In5Al3N4Sb4 (R3m) / HSE03 / volume: 20.8 Å³/atom
BaSrNH (P63mc), on the lattice of BaCaNH / HSE / onset of strong absorption (10 per μm): 2.881 eV / reflectance at 589 nm: 21.50 % / refractive index at 589 nm: 2.729 / extinction coefficient at 589 nm: 0.015 / refractive index at 193 nm: 1.534 / extinction coefficient at 193 nm: 1.312
Pd7PbP2 (I4/mmm, tetragonal), biaxially strained by +1.2% in the (001) plane / r²SCAN / volume: 16.1 Å³/atom
Sr3NiPtO6 (R-3c, rhombohedral) / GGA-PBEsol / largest spin moment on one atom: 1.488 μB
Nb7Ru (Im-3m, cubic), uniaxial [001] strain of +3% / HSE / calculated band gap: 0.00 eV
RePd6Au2 (C2/m, monoclinic), biaxially strained by +0.5% in the (010) plane / PET-OMat-S (machine-learned potential) / energy relative to the unstrained cell: 0.408 meV/atom / mean in-plane stress, positive in tension: 0.838 GPa
VRu3O8 (C2/m, monoclinic), at p = 5 GPa / DFT-LDA / calculated band gap: 0.00 eV
Se (R-3m, rhombohedral), at p = 2 GPa / BLYP+D3(BJ) / volume: 25.1 Å³/atom [experiment: Se (P21/c) at ambient pressure: volume = 29.25 Å³/atom (150 K, diffraction)]